Fe₆Co [I4/mmm]; MACE-MPA-0 (machine-learned potential); elastic constant C44 137.0 GPa; ν_VRH 0.294; isotropic aggregate V_P 6.702 km/s; aggregate shear-wave velocity V_S 3.623 km/s; θ_D^el 528.6 K
Y₂Rh₃Si [P6₃/mmc]; PET-OMat-S (machine-learned potential); elastic constant C44 32.99 GPa; ν_VRH 0.328; isotropic aggregate V_P 5.016 km/s; aggregate shear-wave velocity V_S 2.539 km/s; θ_D^el 326.3 K
Ca₂ZrPt₃Ge₄ [P-4m2]; MACE-MPA-0 (machine-learned potential); elastic constant C44 30.95 GPa; ν_VRH 0.375
TiV [P4/nmm]; MEAM (force field); elastic constant C44 106.1 GPa; ν_VRH 0.154; isotropic aggregate V_P 7.579 km/s; aggregate shear-wave velocity V_S 4.845 km/s; θ_D^el 630.5 K; vs expt.: TiV (alloy, Im-3m): Debye temperature = 262 K (calorimetric, low-temperature specific heat)
Ba₄SbTe₂Br [I4/mmm]; MACE-MPA-0 (machine-learned potential); elastic constant C44 10.21 GPa; ν_VRH 0.245; isotropic aggregate V_P 3.110 km/s; aggregate shear-wave velocity V_S 1.808 km/s; θ_D^el 169.4 K
Sc₄AgZn₂Al [R-3m]; PET-MAD-S 1.6 (machine-learned potential); elastic constant C44 38.07 GPa; ν_VRH 0.257; isotropic aggregate V_P 5.213 km/s; aggregate shear-wave velocity V_S 2.983 km/s; θ_D^el 368.6 K
BaCaAs₂ [P-6m2]; PET-OMat-S+D3(BJ) (machine-learned potential); elastic constant C44 26.47 GPa; ν_VRH 0.294; isotropic aggregate V_P 3.836 km/s; aggregate shear-wave velocity V_S 2.072 km/s; θ_D^el 219.6 K
ScPd5Ag2 [I4/mmm]; GGA-PBEsol; elastic constant C44 87.39 GPa; ν_VRH 0.336; isotropic aggregate V_P 4.754 km/s; aggregate shear-wave velocity V_S 2.363 km/s; θ_D^el 317.0 K
SrZnO₂ [R-3m]; MACE-MPA-0+D3(BJ) (machine-learned potential); elastic constant C44 0.56 GPa; ν_VRH 0.425
Pt₇Cu₂ [P-31m]; PET-OMAD-S (machine-learned potential); elastic constant C44 50.86 GPa; ν_VRH 0.364; isotropic aggregate V_P 4.191 km/s; aggregate shear-wave velocity V_S 1.936 km/s; θ_D^el 267.4 K
AgInSeTe [R3m]; MACE-MPA-0 (machine-learned potential); elastic constant C44 9.81 GPa; ν_VRH 0.394; isotropic aggregate V_P 3.093 km/s; aggregate shear-wave velocity V_S 1.292 km/s; θ_D^el 136.8 K
AuZnGe [F-43m]; GGA-PBEsol; elastic constant C44 22.06 GPa; ν_VRH 0.430; isotropic aggregate V_P 3.443 km/s; aggregate shear-wave velocity V_S 1.208 km/s; θ_D^el 154.6 K
Ti₄AuGaC₂ [P-6m2]; MACE-MPA-0 (machine-learned potential); elastic constant C44 51.74 GPa; ν_VRH 0.301; isotropic aggregate V_P 5.593 km/s; aggregate shear-wave velocity V_S 2.986 km/s; θ_D^el 412.8 K
MgCd₂SSe₂ [P3m1]; PET-OMat-S (machine-learned potential); elastic constant C44 31.16 GPa; ν_VRH 0.281; isotropic aggregate V_P 4.378 km/s; aggregate shear-wave velocity V_S 2.416 km/s; θ_D^el 286.8 K
FeCo5Ni2 [I4/mmm]; MACE-MPA-0 (machine-learned potential); elastic constant C44 127.4 GPa; ν_VRH 0.295; isotropic aggregate V_P 5.871 km/s; aggregate shear-wave velocity V_S 3.168 km/s; θ_D^el 472.6 K
RuTlF₆ [R-3m]; SevenNet-0 (machine-learned potential); elastic constant C44 4.47 GPa; ν_VRH 0.342; isotropic aggregate V_P 2.289 km/s; aggregate shear-wave velocity V_S 1.122 km/s; θ_D^el 146.4 K
Sr₂MgZn [P4/mmm]; MACE-MPA-0 (machine-learned potential); elastic constant C44 22.22 GPa; ν_VRH 0.221
Zn₂Al₃MnS₈ [R-3m]; PET-OMat-S (machine-learned potential); elastic constant C44 40.27 GPa; ω_max(Γ) of the simulation cell 421.6 cm-1; ν_VRH 0.259; isotropic aggregate V_P 6.391 km/s; aggregate shear-wave velocity V_S 3.643 km/s; θ_D^el 458.5 K
Sr₂La₂CoTe₂O₁₂ [R-3]; GGA-PBEsol; elastic constant C44 52.21 GPa; ω_max(Γ) of the simulation cell 693.0 cm-1; ν_VRH 0.309; isotropic aggregate V_P 5.160 km/s; aggregate shear-wave velocity V_S 2.713 km/s; θ_D^el 385.1 K
Co₄PtNi₄ [I4/mmm]; EAM (force field); elastic constant C44 104.3 GPa; ν_VRH 0.337; isotropic aggregate V_P 5.029 km/s; aggregate shear-wave velocity V_S 2.497 km/s; θ_D^el 372.3 K
In₂Al₅As₆Sb [R3m]; SevenNet-0+D3(BJ) (machine-learned potential); elastic constant C44 17.96 GPa; ν_VRH 0.336; empirically estimated Vickers hardness 3.452 GPa
Ag2ClBr [I-42d]; GFN1-xTB (tight binding); elastic constant C44 7.72 GPa; ν_VRH 0.434
Y2IrSi2 [P4/mbm]; SevenNet-0 (machine-learned potential) (remark: doubtful: the cell is unstable against strain in DFT); elastic constant C44 59.03 GPa; ν_VRH 0.362
Mg₂CdZn₂S₅ [I-4m2]; MACE-MPA-0 (machine-learned potential); elastic constant C44 30.18 GPa; ν_VRH 0.336; isotropic aggregate V_P 5.200 km/s; aggregate shear-wave velocity V_S 2.585 km/s; θ_D^el 305.9 K